First-principles data

| crystal | space group | system | method | remark | calculated smallest valence-to-conduction band gap at the same k-point [eV] | experimental value |
|---|---|---|---|---|---|---|
| AsSeCl | #156 | - | r2SCAN+D3(BJ) | - | 1.387 | - |
| NaIF₆ | #148 | - | HSE06 | doubtful: it relaxed to a cell whose proportions differ from the given one's by over 8% | 5.458 | - |
| Sc₃SbSe₂Te₄ | #160 | - | WC | - | 0.636 | - |
| chalcopyrite MgSiAs₂ | - | +5.4% [001]/[100] shear strain | SCAN | - | 1.338 | unstrained MgSiAs2 (I-42d): band gap 1.83 eV |
| zinc blende GaN | #216 | - | r2SCAN | - | 2.169 | band gap 3.3 eV (cubic) |
| SnCdTe₂ | #156 | - | HSE06 | - | 1.497 | - |
| CaMgO2 | P4/nmm | - | SCAN | - | 3.744 | - |
| YbOCl | #166 | P = 6 GPa | LDA | 4f levels left out | 4.946 | - |
| Ba2BiNbO6 | C2/m | -0.8% uniaxial strain along [001] | GW (G₀W₀@r2SCAN) | - | 3.048 | Ba2BiNbO6 (double perovskite, R-3): smallest direct gap 3.24 eV (film, UV-vis transmission and reflection) |
| AlBN2 | P-4m2 | +2.25% shear strain between [100] and [001] | RS-DDH | - | 4.801 | - |
| Pb7S5Se2 | R-3m | - | B3LYP+SOC | - | 0.877 | - |
| K₂HgGeSe₄ | #121 | - | B1WC | - | 2.655 | - |
| LuMoN₃ | #40 | - | SCAN | - | 1.735 | - |
| Pb₃Hg₃SeTe₅ | #25 | same cell size and shape as Cd₃Hg₃SeTe₅ | PBE0 | - | 1.708 | - |
| ordered Cs₂Te₀.₅Se₀.₅ | #123 | - | LDA (VWN) | - | 1.543 | - |
| CdMg₂S₂Se | #160 | - | OFR2 | - | 1.823 | - |